Calculated properties

PBEsol run on potassium diiodoargentate (Cmc21) finished: calculated Eg^dir = 2.18 eV, calculated band-gap energy (incl. SOC) = 1.95 eV
HSE06 run on ThCoBi (F-43m) finished: calculated Eg^dir = 1.63 eV
HSE06 run on NaCu3O2 (Ibam) finished: calculated Eg^dir = 2.31 eV
HSE06 run on ScGeAsS2 (Pmn21) finished: calculated Eg^dir = 1.99 eV
HSE06 run on Ba2Cd2As3 (C2/m) finished: calculated Eg^dir = 0.67 eV
r2SCAN run on Na5Ir2(HF2)F10 (C2), no spin finished: calculated Eg^dir = 2.10 eV
HSE06 run on BaPb4Se5 (I4/m) finished: calculated Eg^dir = 1.66 eV
HSE06 run on Cu2Hg2AsI3 (P-4m2) finished: calculated Eg^dir = 0.91 eV, density ρ = 6.44 g/cm3, decomposition energy ΔEd (compound minus competing phases) = 41 meV/atom
r²SCAN+rVV10 run on Ga2SnI4 (C2/m) finished: calculated Eg^dir = 1.90 eV
r²SCAN+rVV10 run on AcGaO3 (R3m) finished: calculated Eg^dir = 2.84 eV
HSE06 run on BaBC3N3 (R-3c) finished: calculated Eg^dir = 2.93 eV
HSE06 run on CsPdCl3 (Ibam) finished: calculated Eg^dir = 3.07 eV
HSE06 run on CaZrB2O6 (C2/m) finished: calculated Eg^dir = 5.76 eV
HSE06 run on K2Bi2Ta2WO12 (R-3) finished: calculated Eg^dir = 3.69 eV
HSE06 run on NaH3S2 (C2/m) finished: calculated Eg^dir = 4.55 eV
r2SCAN run on Ti2O3F2 (Cmmm) finished: calculated Eg^dir = 3.06 eV
HSE06 run on orthorhombic SiSe2 (Ibam) finished: calculated Eg^dir = 2.93 eV
r²SCAN+rVV10 run on sodium hexafluoroaluminate (P-31m), no spin finished: calculated Eg^dir = 7.55 eV
r²SCAN+rVV10 run on K2Na2ZnSb2 (R-3m) finished: calculated Eg^dir = 1.45 eV
HSE06 run on CdSiSe2S (C2/m) finished: calculated Eg^dir = 3.15 eV
HSE06 run on Cu2As3P (P-1) finished: calculated Eg^dir = 1.25 eV
HSE06 run on Ca2HgAs2 (Cmc21) finished: calculated Eg^dir = 0.88 eV, density ρ = 5.61 g/cm3
HSE06 run on NaCuF4 (I4/mcm) finished: calculated Eg^dir = 4.02 eV
HSE06 run on LaWN3 (Pna21) finished: calculated Eg^dir = 1.46 eV [observed: LaWN3 (R3c): smallest direct gap = 2.2 eV (powder)]